C4H4O4N2 (P21/c): theory against experiment

Volume
- lab: 10.99 Å³/atom (296 K, diffraction)
- calculated, r²SCAN+rVV10: 9.88 Å³/atom